DFT results

WC gives FeLaO3 (R-3c, no. 167) (FM configuration) a density of electronic states g(E) within roughly 0.4 eV on either side of the Fermi level of 0.515 states/eV per atom, a spin polarisation in the vicinity of the Fermi level of -60.36 % and a maximum site-projected spin moment of 2.862 Bohr magnetons. As measured, FeLaO3 (orthorhombic perovskite, Pnma) has an ordered moment of 4.6 μB (for Fe).
HSE predicts that CMo (P-6m2, no. 187) (constrained to the VC lattice) has a density of electronic states g(E) within roughly 0.2 eV on either side of the Fermi level of 0.148 states/eV per atom, a G_Hill of 333.3 GPa, an E_Hill of 843.5 GPa, an elastic stiffness constant C11 of 906.5 GPa, an elastic stiffness constant C12 of 442.3 GPa and an elastic stiffness constant C13 of 335.4 GPa.